Calculated properties

PBEsol gives a Fe$_\text{Co}$ center (site 1 of 2) in G-phase Al$_{16}$Co$_7$Ti$_6$ (site fraction 1/7) a density of states within about 0.4 eV of the Fermi energy of 0.816 states/eV per atom, a degree of spin polarisation around E$_F$ of -0.60 %, a net spin magnetisation per cell of 0.279 μ_B and a maximum local spin moment of 0.064 μ_B.

PBEsol+DMFT gives RhCrTi$_2$(110) surface [No. 123] (4.2 Å thin film) a largest paramagnetic-state d-shell local moment at long times of 0.578 μ_B, a largest instantaneous d-shell moment m$_{inst}$ of 2.141 μ_B and a quasi-particle mass in units of the bare band mass of 1.331.

r2SCAN predicts that the (001) surface of Rh2AsSb [P21/c] (5.8 Å film) has a work function φ of 4.81 eV.

mBEEF predicts that Rb replacing K in a sheet of OsKOCl₄ (1/4 substitution) has a density of states within about 0.4 eV of the Fermi energy of 0.489 states/eV per atom, a degree of spin polarisation around E$_F$ of -38.30 % and a maximum local spin moment of 0.436 μ_B.

PBEsol gives Rh$_3$Mn$_2$Mg [No. 123] a C$_{13}$ of 143.0 GPa, a C$_{33}$ of 204.7 GPa, a C$_{44}$ of 105.5 GPa, a maximum local spin moment of 3.242 μ_B, a Poisson's ratio (Voigt–Reuss–Hill average) of 0.311 and a polycrystalline longitudinal sound velocity of 5.507 km s⁻¹.

HSE06 predicts that a Bi$_\text{Sn}$ center in orthorhombic cadmium metastannate (x_Bi = 12.5%) has a calculated energy separation between the highest filled and lowest empty states of 0.000 eV.

HSE06 gives the (101) surface of CaIr2Zn4 [I4/mmm] (12.3 Å film) a density of states within about 0.2 eV of the Fermi energy of 0.389 states/eV per atom.

r2SCAN predicts that Sn substituting for Ge (site 1 of 2) in La8Ge5Bi [I-4] (1 in 10) has a density of states within about 0.4 eV of the Fermi energy of 0.609 states/eV per atom.

r2SCAN predicts that AgCaSr(100) surface [No. 107] (3.8 Å thin film) (remark: doubtful: the cells may differ in a second way, such as a distortion that only some of them made, so their differences needn't come from the stated change) has a density of states within about 0.2 eV of the Fermi energy of 0.424 states/eV per atom.

HSE06 gives Zn$_4$PdPt(100) surface [No. 12] (12.2 Å thin film) a density of states within about 0.2 eV of the Fermi energy of 0.213 states/eV per atom.

HSE06 predicts that a V$_\text{Mo}^{0}$ center in calcium molybdate [No. 141] (simulation box of 48 atoms) has a calculated widest band gap in the vicinity of the Fermi level of 2.769 eV, a calculated energy separation between the highest filled and lowest empty states of 2.769 eV, a net spin magnetisation per cell of 6 μ_B and a maximum local spin moment of 1.428 μ_B. In experiments on undoped CaMoO4 (tetragonal scheelite, I41/a), the band gap is 4.5 eV (single crystal, optical absorption).

r2SCAN predicts that Au$_3$AgTi$_2$ [No. 74] has a volume of 17.1 Å³ per atom.

r2SCAN+SOC gives a W$_\text{Sc}$ center (3-fold site) in GaSc$_4$N$_3$ [No. 194] (x_W = 12.5%) a density of states within about 0.4 eV of the Fermi energy of 0.284 states/eV per atom.

r2SCAN+D3(BJ) predicts that cadmium(II) sulfide(11$\bar{2}$0) surface [No. 160] (8.2 Å thin film) has a specific surface energy of 0.56 J/m^2.

HSE06 gives AgRbS$_3$(001) surface [No. 15] (3.5 Å thin film) an ionization potential of 5.34 eV.

r2SCAN gives a Ni$_\text{Zn}$ center (9-fold site) in Zn$_5$PtY$_2$ [No. 11] (site fraction 1/20) a substitutional energy of 0.22 eV.